{"formula": "PdNi2Si4", "sg": "#166", "xc": "SevenNet-l3i5 (machine-learned potential)", "C44 [GPa]": 46.60, "Poisson's ratio (Voigt–Reuss–Hill average)": 0.418, "polycrystalline longitudinal sound velocity [km s⁻¹]": 5.727, "S-wave velocity of the polycrystalline material [km s⁻¹]": 2.151, "Debye temperature from elastic constants [K]": 302.7}
{"formula": "Mo3VSe8", "sg": "#187", "case": "neutral vacant Mo site (site 2 of 2), 36-atom cell", "xc": "r2SCAN+rVV10", "average nearest-neighbor outward relaxation at the defect site [angstrom]": 0.004, "max. displacement of host atoms [angstrom]": 0.091}
{"formula": "NbIr2Cu", "case": "film, in (100) orientation,, about 8 Å thick ({110} on the underlying tetragonal axes), with Ag for the outermost Cu", "xc": "r2SCAN meta-GGA", "density of states N(E) averaged over approximately E_F ± 0.2 eV [states/eV per atom]": 0.735}
{"formula": "Ir3Se2Te4", "sg": "#12", "xc": "r2SCAN meta-GGA", "length of lattice vector a [angstrom]": 19.58, "lattice constant b [angstrom]": 3.942, "c [angstrom]": 5.276, "theoretical density [g/cc]": 10.16, "nearest-neighbor distance averaged over all atoms [angstrom]": 2.578, "lattice angle β of the conventional cell [degrees]": 92.36}
{"formula": "Sc3Cu2Ga9", "sg": "#71", "xc": "HSE06 hybrid DFT", "ΔH_f [eV atom⁻¹]": -0.44}
{"formula": "ordered K0.5Na0.5C(010)", "sg": "#62", "case": "8.2 Å film", "xc": "DFT (PBEsol)", "E_vac − E_CBM [eV]": 1.05}
{"formula": "Rb2AuCl", "sg": "#166", "xc": "HSE06 hybrid DFT", "computed E_g (direct) [eV]": 3.536}
{"formula": "CaMg4Au2", "sg": "P42/mnm", "case": "(001) surface, 6.7 Å film", "xc": "r2SCAN meta-GGA", "nearest-neighbor distance averaged over all atoms [angstrom]": 2.765, "height difference between the highest and lowest nuclei in the film [angstrom]": 4.388, "smallest interatomic separation [angstrom]": 2.667}
{"formula": "HfZr3Ta2W2Si4", "sg": "#6", "xc": "BLYP", "remark": "doubtful: it includes the strain energy of another functional's geometry", "ΔH_f [eV atom⁻¹]": -0.54}
{"formula": "BiB2O4F", "sg": "#145", "case": "In substitutional on B (next to 1 F and 3 O), 1 in 6", "xc": "r2SCAN meta-GGA", "computed largest gap near E_F [eV]": 3.691, "computed E_gap (HOMO-LUMO) [eV]": 3.691, "observed": "undoped BiB2O4F (P32): band gap 4.43 eV (powder, 295 K, UV-Vis diffuse reflectance)"}
{"formula": "Zr3S2Se4", "sg": "#146", "xc": "rev-vdW-DF2", "cell volume per atom [A^3/atom]": 24.3}
{"formula": "Ca2Ta2O7", "sg": "#12", "case": "Zr substitutional on Ta, 1 in 6", "xc": "r2SCAN meta-GGA", "ΔE_sub [eV]": 2.16}
{"formula": "AgGa3Al(10-10)", "sg": "#186", "case": "10.2 Å film", "xc": "SG4", "remark": "doubtful", "density of states N(E) averaged over approximately E_F ± 0.2 eV [states/eV per atom]": 0.347}
{"formula": "CuCd2GaTe4", "sg": "#121", "case": "neutral vacant Cd site, 32-atom cell, from the pure elements", "xc": "PET-OMat-S+D3(BJ) (machine-learned potential)", "energy of formation [eV]": 1.44}
{"formula": "Sr4Sn4O11", "sg": "Pm", "xc": "PBE0", "computed E_gap (HOMO-LUMO) [eV]": 1.378}
{"formula": "Mg8Si8SeO23", "sg": "Pm", "xc": "HSE06 hybrid DFT", "length of lattice vector a [angstrom]": 6.870, "lattice constant b [angstrom]": 7.242, "c [angstrom]": 6.913}